PBE predicts that In4P2AsSb (P-4m2) (at 4 GPa) has a volume per atom of 27.4 A^3/atom.
PBE gives Ba2TiSnO6 (Amm2) (-2% uniaxial strain along [001]) a volume per atom of 13.9 A^3/atom.
PBEsol gives In2GaNAs2 (P3m1) a volume per atom of 22.3 A^3/atom.
MACE-MPA-0 (machine-learned potential) predicts that Pd2Au3Cu2Si3 (P2/m) (-1.6% uniaxial strain along [010]) has a volume per atom of 15.8 A^3/atom.
PBE predicts that rhombohedral Sb (R-3m) (-2% uniaxial strain along [11-20]) has a volume per atom of 32.2 A^3/atom. As measured, unstrained Sb (R-3m) has a volume of 30.20 Å³/atom (diffraction).
PBEsol predicts that Ag2AlGaSe4 (I-4) has a volume per atom of 24.2 A^3/atom.
CHGNet 0.3.0 (machine-learned potential) gives TaNb5N6 (P-62m) a volume per atom of 10.9 A^3/atom.
PBEsol gives BiPd (P63/mmc) (+1.6% uniaxial strain along [1-100]) a volume per atom of 22.2 A^3/atom. When unstrained BiPd (P63/mmc) is measured, the volume is 22.04 Å³/atom (diffraction).
GFN1-xTB (tight binding) gives Si3Ge2Sn (P3m1) (-2.4% biaxial strain in the (10-10) plane) a volume per atom of 23.5 A^3/atom.
PBEsol gives TiPtSi4 (Amm2) a volume per atom of 14.0 A^3/atom.
PBE predicts that CoTi (Pm-3m) has a volume per atom of 13.1 A^3/atom.
PET-OMat-S (machine-learned potential) predicts that WMo2N3 (P-6m2) (+2% biaxial strain in the (11-20) plane) has a volume per atom of 10.4 A^3/atom.
PET-OMat-S (machine-learned potential) predicts that Fe3CoPt4Ni4 (Pmm2) has a volume per atom of 12.8 A^3/atom.
r2SCAN predicts that fcc Ac has a volume per atom of 46.2 A^3/atom.
MACE-MPA-0 (machine-learned potential) predicts that PdBi2 (Pnnm) has a volume per atom of 27.3 A^3/atom. As measured, PdBi2 (I4/mmm) has a volume of 24.46 Å³/atom (diffraction).
r²SCAN+rVV10 gives tetragonal BiOCl (P4/nmm) a volume per atom of 18.5 A^3/atom. As measured, BiOCl (P4/nmm) has a volume of 18.59 Å³/atom (diffraction).